TaTiN in P4/nmm was studied in MACE-MPA-0 (machine-learned potential), where its volume per atom equals 12.7 Å³/atom.

Within GGA-PBEsol, Sr2Pd2In in C2/c (+1.6% uniaxial strain along [001], other dimensions held) is found to have a DOS within ~0.2 eV of EF of 0.437 states/eV per atom, an E(ε) − E(0) of 1.799 meV/atom and a uniaxial stress (tension positive) of 1.430 GPa.

δ-molybdenum mononitride in P6_3mc (biaxially strained by -2% in the (0001) plane) was studied in PBE+rVV10L, where its calculated bandgap equals 0.00 eV. Measurements on unstrained MoN (P63mc) find a band gap of 0 eV (a metal, no gap).

Hf3SnO8 in P-4m2 was studied in GGA-PBE, where its density equals 9.417 g/cm3, its nearest-neighbor distance averaged over all atoms equals 2.066 angstrom, its a equals 3.603 angstrom, its lattice constant c equals 10.62 angstrom and its average of the 4 shortest interatomic distances from the Sn site equals 2.071 angstrom.

Within PBE+D3(BJ), MgZnCl4 in P2/m (cell parameters taken from CdZnCl4) (remark: without LO-TO splitting) is found to have an ω_max(Γ) of 308 cm-1.

NbMo3S8 in Imm2 was studied in PBE+D3(BJ) (remark: doubtful), where its DOS within ~0.4 eV of EF equals 0.240 states/eV per atom.

antiperovskite Ca3SnO ([001], [110] shear strain component = +2.4%) was studied in WC, where its E(ε) − E(0) equals 2.159 meV/atom and its stress in shear equals 1.325 GPa.

ZrMoO6 in Pmm2 (under biaxial strain of -3% in the (100) plane, other dimensions fixed) was studied in RPBE, where its DOS within ~0.2 eV of EF equals 0.935 states/eV per atom.

Within LDA, delafossite ScCuO2 in R-3m (at 6 GPa) (remark: doubtful) is found to have a hole conductivity effective mass (directional harmonic mean) of 0.831 mₑ.

A sheet of InGaSSe (-1% biaxial strain in its plane) was studied in r²SCAN (remark: doubtful), where its ionization energy equals 5.96 eV.

Within optB88-vdW, TiSnS4 in P-3m1 is found to have a heat of formation of -0.98 eV atom⁻¹.

Within GGA-PBEsol, P2O2Se in I4/mmm is found to have a volume per atom of 12.2 Å³/atom.

Within HSE06@PBE, CdZnSe2 in P3m1 ([1-100], [0001] shear strain component = +1.5%) is found to have a calculated direct band gap of 1.611 eV. As measured, unstrained CdZnSe2 (alloy, F-43m) has a band gap of 2.1 eV (experimental value quoted from Adachi's 2009 compilation).

Within PBE0, ZrPtSe4 in P2/m (+3% uniaxial deformation along [100]) is found to have a calculated bandgap of 0.97 eV.

Within GGA-PBEsol, anti-CdCl2-type cesium oxide is found to have an a of 4.125 angstrom, a lattice constant c of 20.65 angstrom, a density of 4.613 g/cm3, a nearest-neighbor distance averaged over all atoms of 2.821 angstrom, a shortest Cs nearest-neighbour distance of 2.821 angstrom and a distance from Cs to its farthest first-shell neighbor of 2.821 angstrom. As measured, Cs2O (R-3m) has a = 4.25, c = 18.967 Å (anti-CdCl2 type) and a density of 4.6 g/cm³ (anti-CdCl2 type, powder, directly observed, not X-ray density).

Within GGA-PBEsol, Cu2InAlS4 in I-4 (on the lattice of Cu2InAlSe4) is found to have a nearest-neighbor distance averaged over all atoms of 2.409 angstrom and an average of the 4 shortest interatomic distances from the S site of 2.450 angstrom.